* MgZnO2 (R3m), ε_biax = +2.4% in the (0001) plane: DFT (PBEsol) mean atomic volume 12.2 Å^3/atom
* Pb5SeTe4 (I4/mmm): PET-OMAD-S (machine-learned potential) mean atomic volume 32.5 Å^3/atom
* AlGa3N4 (Cm): PET-OMAD-S (machine-learned potential) mean atomic volume 11.2 Å^3/atom
* β-TiPt: DFT (PBE) mean atomic volume 16.0 Å^3/atom; vs measured: volume 16.26 Å³/atom (diffraction)
* CaCu3Sn4O12 (Im-3): MACE-MPA-0 (machine-learned potential) mean atomic volume 11.7 Å^3/atom
* Laves phase KBi2: DFT (PBE) mean atomic volume 36.9 Å^3/atom
* SiSn (Cm): GFN1-xTB (tight binding) mean atomic volume 26.8 Å^3/atom
* Mn3SnC (R-3m): DFT (PBE) mean atomic volume 12.1 Å^3/atom
* KAgCl2 (P-3m1): PET-OMat-S (machine-learned potential) mean atomic volume 26.6 Å^3/atom
* Sr2CuO2Br2 (I4/mmm): r2SCAN+D3(BJ) mean atomic volume 19.5 Å^3/atom; vs measured: volume 19.50 Å³/atom (diffraction)
* Sn2Si3Ge5 (I-4m2), uniaxially strained by -2.4% along [110]: MS2 mean atomic volume 23.8 Å^3/atom
* Ti3Co3Ge2Si (P-6): DFT (PBE) mean atomic volume 13.6 Å^3/atom
* Cs2PbO3 (Cmc21), external pressure of 1 GPa: PBEsol+D3 mean atomic volume 21.1 Å^3/atom
* L12 PtNi3 (Pm-3m), external pressure of 2 GPa: DFT (PBE) mean atomic volume 12.1 Å^3/atom
* Cs2Ge2Cl3Br3 (Cm), ε_biax = -1.2% in the (001) plane: SevenNet-0 (machine-learned potential) mean atomic volume 36.9 Å^3/atom
* orthorhombic CaTiO3: DFT (PBE) mean atomic volume 11.4 Å^3/atom; vs measured: volume 11.18 Å³/atom (diffraction)
* VSiC2 (P63mc), uniaxially strained by -2.25% along [1-100]: r2SCAN meta-GGA mean atomic volume 10.8 Å^3/atom
* Mn2GaAl (Pmmm), ISPIN = 1: DFT (PBE) mean atomic volume 12.5 Å^3/atom
* Pd (Cmcm): GFN1-xTB (tight binding) mean atomic volume 16.3 Å^3/atom; vs measured: Pd (Fm-3m): volume 14.75 Å³/atom (diffraction)
* Mo4SSe7 (Cm): PET-OMAD-S+D3(BJ) (machine-learned potential) mean atomic volume 18.4 Å^3/atom
* rhombohedral BaTiO3 (R3m), at 5 GPa: rigid-ion Morse (force field) (remark: doubtful) mean atomic volume 12.5 Å^3/atom; vs measured: BaTiO3 (R3m) at ambient pressure: volume 12.84 Å³/atom (diffraction)
* Fe2Co3PtNi2 (Pmmm), ε_biax = -1% in the (001) plane: DFT (PBEsol) mean atomic volume 11.2 Å^3/atom
* GaSe (P63/mmc): PBE+D4 mean atomic volume 20.4 Å^3/atom; vs measured: GaSe (P-6m2): volume 24.14 Å³/atom (diffraction)
* ReMoO6 (P4212), ε_biax = -2% in the (100) plane: PET-OMat-S (machine-learned potential) mean atomic volume 13.5 Å^3/atom
* Ca2ZrTiO6 (Pmm2): SevenNet-l3i5 (machine-learned potential) mean atomic volume 14.0 Å^3/atom
* Ba4Nb2O9 (P-3m1): DFT (PBE) mean atomic volume 17.3 Å^3/atom
* rocksalt LuS: PBE+D3 mean atomic volume 19.0 Å^3/atom; vs measured: volume 18.82 Å³/atom (diffraction)
* Fe5Co3Pt2 (P4/mmm): DFT-LDA mean atomic volume 11.6 Å^3/atom
* NiSbS2Te2 (P-6m2): DFT (PBEsol) mean atomic volume 22.4 Å^3/atom
* Ga3Al3N5As (Cm), -2% biaxial strain in the (010) plane: PET-OMat-S (machine-learned potential) mean atomic volume 12.5 Å^3/atom
* Al2Ga4P3As3 (P1), uniaxially strained by -2% along [010]: PET-MAD-S 1.6+D3(BJ) (machine-learned potential) mean atomic volume 21.0 Å^3/atom
* TaWSe4 (P-3m1): r2SCAN+D3(BJ) mean atomic volume 21.4 Å^3/atom